Computed values

Ga3AlIn4P6As2 (space group #6) | HSE06@PBE | calculated Eg^dir: 0.834 eV
Ta2O5 (space group Pbam) | B3LYP | calculated Eg^dir: 4.768 eV; vs experiment: Ta2O5 (Amm2): band gap 4.0 eV (powder, diffuse reflectance)
antifluorite Rb2Te (space group Fm-3m) | GW (G0W0 from PBE) | calculated Eg^dir: 3.646 eV
2H-tungsten diselenide, +2% uniaxial strain along [1-100], other dimensions held | optB88-vdW | calculated Eg^dir: 1.468 eV; vs experiment: unstrained WSe2 (2H, P63/mmc): smallest direct gap 1.73 eV
Pb3ZrTi2O9 (space group Cmmm), at 1.5 GPa | LDA+U | calculated Eg^dir: 2.462 eV
Ge2SeTe (space group #11) | r²SCAN+rVV10 | calculated Eg^dir: 0.366 eV
NiPS3 (space group C2/m), +3% biaxial strain in the (001) plane | PBE0 | calculated Eg^dir: 3.647 eV | highest spin magnetic moment among all atomic sites: 1.499 μ_B; vs experiment: unstrained NiPS3 (monoclinic layered honeycomb, C2/m): ordered moment 1.05 μB (for Ni, quoted from earlier experiment); unstrained NiPS3 (monoclinic, C2/m): optical gap 1.6 eV
GaInSc2O6 (space group #164), +0.75% uniaxial strain along [0001] | r²SCANh | calculated Eg^dir: 3.337 eV
rutile titanium dioxide (space group #136), +1.5% shear strain between [001] and [100] | r2SCAN | calculated Eg^dir: 2.165 eV; vs experiment: unstrained TiO2 (rutile, P42/mnm): smallest direct gap 3.2 eV
PtSn2SSe5, sheet, +3% biaxial strain in its plane | PBE0@PBE | calculated Eg^dir: 2.687 eV
beta-SnS (space group Cmcm), -2.4% uniaxial strain along [001] | rev-vdW-DF2 (remark: doubtful: the gap is so narrow that the bands may be crossed or inverted) | calculated Eg^dir: 0.518 eV; vs experiment: unstrained SnS (orthorhombic, Pnma): smallest direct gap 1.3 eV (approximate)
ScInN2 (space group #156) | PBE0 | calculated Eg^dir: 3.203 eV
γ-TaNO, -1.6% uniaxial strain along [100] | PBEsol | calculated Eg^dir: 2.428 eV; vs experiment: unstrained TaNO (C2/m): smallest direct gap 2.59 eV (powder, optical)
GeSi3O8 (space group #12) | GW (G0W0 from PBE) | calculated Eg^dir: 6.156 eV
Ta3NbO10 (space group Amm2), at 3 GPa | PBE0@PBE | calculated Eg^dir: 5.669 eV
SnHfPb2O6 (space group #87), at 8 GPa | HSE06@PBE | calculated Eg^dir: 3.470 eV
Cs2GeCl6 (cesium hexachlorogermanate) (space group #225) | PBE | calculated Eg^dir: 2.221 eV
In2O3 (indium oxide) (space group #62) | PBE (remark: doubtful: the gap is so narrow that the bands may be crossed or inverted) | calculated Eg^dir: 0.136 eV; vs experiment: In2O3 (cubic, Ia-3): band gap 2.8 eV
GaN (gallium nitride) (space group #194) | GW (G0W0 from PBE) | calculated Eg^dir: 2.150 eV; vs experiment: GaN (hexagonal, P63mc): band gap 3.4 eV
Sn2S3Se (space group P21/m), -0.75% biaxial strain in the (001) plane | LDA | calculated Eg^dir: 0.771 eV
K2ClBr (space group #166), +1% biaxial strain in the (0001) plane | PBEsol | calculated Eg^dir: 4.499 eV
half-Heusler FeTaSb (space group #216), -0.5% biaxial strain in the (001) plane | HSE06 (remark: doubtful: the differences between the cells may be largely numerical noise or rounding) | calculated Eg^dir: 2.465 eV
Y3ScO6 (space group R3), +1% biaxial strain in the (10-10) plane | r²SCANh | calculated Eg^dir: 6.146 eV
SrC2 (strontium carbide) (space group #15), on the lattice of CaC2 | PBEsol | calculated Eg^dir: 1.682 eV
quartz-type beryllium fluoride (space group #152), +2.25% shear strain between [11-20] and [0001] | HSE06@PBE | calculated Eg^dir: 10.59 eV
HfTiO4 (hafnium titanate) (space group #7), on the lattice of HfZrO4 | PW91 | calculated Eg^dir: 2.805 eV
Ti2LaKO6 (space group #123) | r2SCAN | calculated Eg^dir: 2.506 eV
Ga2InN3 (space group #44) | GW (G0W0 from PBE) | calculated Eg^dir: 1.174 eV
SnZr3S8, sheet | GFN1-xTB (tight binding) | calculated Eg^dir: 0.530 eV
Re2CaBaH18 (space group #164), +3.6% uniaxial strain along [0001], other dimensions held | HSE06 | calculated Eg^dir: 4.740 eV
wurtzite lithium chloride, -2.4% biaxial strain in the (0001) plane, other dimensions held | HSE06@PBE | calculated Eg^dir: 7.541 eV; vs experiment: unstrained LiCl (rock salt, Fm-3m): band gap 9.4 eV (mostly low-temperature values)
Ag2Se (silver selenide) (space group #224), at 1 GPa | LDA | calculated Eg^dir: 1.540 eV; vs experiment: Ag2Se (P212121) at ambient pressure: band gap 0.2 eV (polycrystal)